DFT results

Within HSE06 hybrid DFT, calcium magnesium tungstate (R3) is found to have an εs of 25.3. When Ca2MgWO6 (P21/c) is measured, the static permittivity is 18.37 (polycrystal, microwave dielectric measurement).